First-principles data

Crystal, Space group, System, measured, Functional, Remark, Result
CaZnP, C2/m, -, -, MS-PBEl, -, computed lowest direct band-gap energy E_dir 1.045 eV
CaIrGaSi, R3m, on the lattice of CaIrGaAl, -, r2SCAN+rVV10, -, density of states within about 0.2 eV of the Fermi energy 0.430 states/eV per atom; average Fermi velocity 6.530 10⁵ m/s
SeSiZr₃, Cmcm, +2.4% biaxial strain in the (001) plane, -, vdW-DF-cx, -, density of states within about 0.2 eV of the Fermi energy 0.723 states/eV per atom
CdI2-type S₂Si, -, "+2.25% uniaxial strain along [11-20], other dimensions held", "unstrained S2Si (bulk chain structure of edge-sharing tetrahedra, Ibam): highest zone-centre phonon = 630 cm⁻¹ (Raman)", PBEsol+D3, without LO-TO splitting, highest-frequency Γ mode without LO–TO splitting 562 cm-1
LiAuH2, R-3m, -1% uniaxial strain along [11-20], -, LDA, without LO-TO splitting, highest-frequency Γ mode without LO–TO splitting 2011 cm-1
ordered Ga₀.₅Al₀.₅N, R3m, at 2 GPa, -, DD-r2SCANH, -, computed lowest direct band-gap energy E_dir 4.708 eV
2H-AlCuO₂, -, -1.5% uniaxial strain along [1-100], unstrained AlCuO2 (P63/mmc): volume = 9.99 Å³/atom (diffraction), MS-B86bl, -, volume 10.0 Å3/atom
orthorhombic SSn, Pnma, -, volume = 24.54 Å³/atom (diffraction), r²SCAN, -, volume 25.6 Å3/atom
Be₃HgS₂Se₂, Pmm2, -1.6% biaxial strain in the (001) plane, -, MACE-MPA-0 (machine-learned potential), -, E_strained − E_unstrained 3.101 meV atom⁻¹; half-trace of the in-plane stress tensor (compression negative) -1.684 GPa
AgBiZn, C2/m, -, -, PBEsol, -, min. optical phonon freq. at Γ (imag. as negative) 45.79 cm-1
GeO₈Zr₃, P-43m, -, GeO8Zr3 (I-42m): volume = 10.91 Å³/atom (diffraction), r²SCAN, -, volume 10.8 Å3/atom
AlSb, P6₃/mmc, -, AlSb (F-43m): volume = 28.86 Å³/atom (diffraction), AM05, -, volume 23.2 Å3/atom
O₂Se, C2/c, -, -, BEEF-vdW, -, computed E_gap 2.59 eV
Ca₂PtRh₃, R-3m, -, -, PBEsol, -, room-temperature resistivity 25.5 micro-ohm cm
AlInO₆W, P-31c, +2% biaxial strain in the (0001) plane, -, r²SCAN, -, length of lattice vector a 5.082 Å; lattice parameter c 9.011 Å; ρ_calc 6.948 g/cm^3; average nearest-neighbour interatomic distance 1.951 Å; minimum distance from Al to its nearest neighbors 1.918 Å; maximum first-shell bond length around aluminum 1.918 Å
Cl₂HLa, R3m, -, -, vdW-DF2, -, volume 24.1 Å3/atom